{"compound": "Ru3Si2", "space_group": "P-3m1", "method": "SCAN", "volume [Å^3/atom]": 13.6}
{"compound": "CrAs2", "space_group": "C2/m", "system": "+4.5% uniaxial strain along [001]", "method": "HSEsol", "volume [Å^3/atom]": 14.7}
{"compound": "Hg7Se2Te5", "space_group": "R3m", "method": "N12", "volume [Å^3/atom]": 33.7}
{"compound": "LaThSe4Cl4", "space_group": "C2", "method": "HSE06+D3(BJ)", "volume [Å^3/atom]": 27.8}
{"compound": "La3CoSn", "space_group": "Pm-3m", "method": "mBEEF", "volume [Å^3/atom]": 28.8}
{"compound": "ordered HgSe0.5Te0.5", "space_group": "P3m1", "method": "HISS+SOC", "volume [Å^3/atom]": 31.4}
{"compound": "BAs", "space_group": "R-3m", "method": "MACE-MPA-0 (machine-learned potential)", "volume [Å^3/atom]": 13.7, "experiment": "BAs (F-43m): volume = 13.63 Å³/atom (diffraction)"}
{"compound": "RuAl", "space_group": "P42/mmc", "method": "PBEsol", "volume [Å^3/atom]": 13.9, "experiment": "RuAl (Pm-3m): volume = 13.39 Å³/atom (diffraction)"}